Simulation summary

Formula; Space group; Case; Functional; Volume [Å³/atom]; experimental value
Ag1 Al1 Cu1 Rh1; F-43m; -; SevenNet-0 (machine-learned potential); 14.5; -
Ag2 Na1; Fd-3m; pressure: 2.5 GPa; optB88-vdW; 20.4; Ag2 Na1 (Fd-3m) at ambient pressure: volume 20.72 Å³/atom (diffraction)
Bi2STe2; R3m; -; PBE+D3(BJ); 30.4; Bi2STe2 (R-3m): volume 32.29 Å³/atom (diffraction)
Fe1 Ni2 Pt1; R-3m; +1% [0001] uniaxial strain; SevenNet-l3i5 (machine-learned potential); 12.6; -
Cd5 Hg1 S3 Te3; P3m1; -; DFT-LDA; 28.5; -
Hg2 La1; P6/mmm; -2% (0001) biaxial strain; PET-OMat-S (machine-learned potential); 26.9; unstrained Hg2 La1 (P6/mmm): volume 25.83 Å³/atom (diffraction)
As1 La2 O8 Ta1; Cm; -1% (001) biaxial strain; DFT (PBE); 13.2; -
Br1 K1 O3; R3m; -3% (0001) biaxial strain; CHGNet 0.3.0 (machine-learned potential); 18.1; unstrained Br1 K1 O3 (R3m): volume 16.95 Å³/atom (diffraction)
Ge1 Si2; P-3m1; +2% (0001) biaxial strain; GFN1-xTB (tight binding); 23.3; -
Ga2Al5; C2/m; -; DFT-LDA; 16.1; -
dicopper tin trisulfide; Cc; -2% (001) biaxial strain; PET-OMat-S (machine-learned potential); 19.9; unstrained Cu2SnS3 (Cc): volume 20.06 Å³/atom (293 K, diffraction)
Co1 Fe1 Ni1 Pt1; Pmmm; -; DFT (PBEsol); 12.0; -